Compound	Symmetry	System	Method	Atomic volume [Å³/atom]	lab value
tetragonal Cl2 Na1	I4/mmm	-	MACE-MPA-0 (machine-learned potential)	31	-
orthorhombic Mo1 Nb2 Ta1	Pmmm	-	PBEsol	17	-
cubic Al4 N3 P1	P-43m	(001) plane strained biaxially by +2.25%	PET-MAD-S 1.6 (machine-learned potential)	13	-
TiV3Rh2Pt2	Fmmm	-	MACE-MPA-0 (machine-learned potential)	14	-
NaSr2AcTeSe3	Pm	-	LDA	30	-
Zn2GaAl2	P-3m1	-	r2SCAN+D3(BJ)	17	-
cubic Cd1 Ni4 Sc1	F-43m	-2% uniaxial strain parallel to [001]	MACE-MPA-0 (machine-learned potential)	14	-
beta-erbium dihydride	Fm-3m	(110) plane strained biaxially by -1%	SevenNet-0 (machine-learned potential)	11	unstrained ErH2 (Fm-3m): volume = 11.20 Å³/atom (diffraction)
CoNiB2	Amm2	at 4 GPa	r2SCAN+rVV10	8	-
Hf2WCu	P4/mmm	-	LDA	17	-
orthorhombic Ga3 N1 P2	Imm2	-	AM05	17	-
triclinic Br4 Ga1 Hg1	P-1	under 6 GPa pressure	HSE06+D3(BJ)	25	-